DFT results

| Compound | Symmetry | System | Theory | Volume [Å3/atom] | observed |
|---|---|---|---|---|---|
| 2H-CuInO2 | P63/mmc | - | DFT-LDA | 13.2 | CuInO2 (R-3m): volume 13.60 Å³/atom (diffraction) |
| Sr₂HfSnO₆ | Fm3̄m | - | r2SCAN+D3(BJ)-ATM | 13.6 | - |
| Ge₃Si₇ | Imm2 | at a pressure of 2 GPa | PET-MAD-S 1.6 (machine-learned potential) | 20.4 | - |
| Ba₂SnTiO₆ | P4/mmm | input structure in space group P4/mmm | rigid-ion Morse (force field) | 13.4 | - |